DFT results

DFT (PBE) gives orthorhombic KPdF$_{3}$ (Pnma) a formation energy per atom of -1.9 eV/atom.
r2SCAN+U predicts that triclinic LiMnBO$_{3}$ (P$\bar{1}$) has a largest local moment of 4.14 μ_B, a magnetization of 0.00 T and a lowest energy among non-FM spin configurations, referenced to FM of -6 meV per magnetic atom.
r2SCAN meta-GGA gives monoclinic CuTaS$_{3}$ (Cm) (spin polarization neglected) a bulk modulus of 37 GPa.
HSE06 hybrid DFT predicts that orthorhombic Ba$_{3}$GaSb$_{3}$ (Pnma) has a calculated min. direct gap of 0.83 eV.
r2SCAN meta-GGA predicts that CsTcH8 (C2/m) has a volume per atom of 14 A^3/atom.
Experimentally, Re2P (Pnma) has a volume of 13.62 Å³/atom (diffraction). r2SCAN meta-GGA gives Re2P (Pnma) a volume per atom of 14 A^3/atom.
HSE06 hybrid DFT gives Ba2BiO2(AsO4) (Amm2) a calculated min. direct gap of 2.34 eV, a ρ of 6.16 g/cm³ and a decomposition energy (negative if stable) of 158 meV per atom.
Experiment gives AgIn5Se8 (P-42m) a volume of 27.86 Å³/atom (diffraction). DFT (PBE) predicts that tetragonal AgIn$_{5}$Se$_{8}$ (P$\bar{4}$2m) has a volume per atom of 30 A^3/atom.